DFT results

CoFe2V (F-43m, No. 216) was studied in r2SCAN, where its K0 equals 178 GPa. Within r2SCAN, W2MgC3 (P63/mmc, No. 194) is found to have a K0 of 259 GPa. Within r2SCAN+U, Ti2MnO5 (P-1, No. 2) is found to have a K0 of 180 GPa. CaV2O6 (C2/m) was studied in r2SCAN+U, where its K0 equals 34 GPa. In the lab, it shows a bulk modulus of 49.1 GPa (powder, high-pressure synchrotron X-ray diffraction). Within r2SCAN+rVV10, SnInTe2 (R-3m, No. 166) is found to have a K0 of 48 GPa. Within r2SCAN+U, FeTi4Ge2TaO16 (C2/m, No. 12) is found to have a K0 of 234 GPa. Within r2SCAN, Pb2Tl2O3 (P21/c, No. 14) is found to have a K0 of 24 GPa. Sn2Cd2CaBaP4 (R3m, No. 160) was studied in r2SCAN, where its K0 equals 51 GPa. Within r2SCAN, KNa3Li4(O2)4 (P-3m1) is found to have a K0 of 65 GPa. Ga3LiSb2S2 (P-4m2, No. 115) was studied in r2SCAN, where its K0 equals 47 GPa. Within PBEsol, GaPtLi (P-3m1, No. 164) is found to have a K0 of 110 GPa. boron monoarsenide (P42/mnm, No. 136) was studied in r2SCAN, where its K0 equals 129 GPa. When BAs (cubic, F-43m) is measured, the bulk modulus is 142 GPa (single crystal).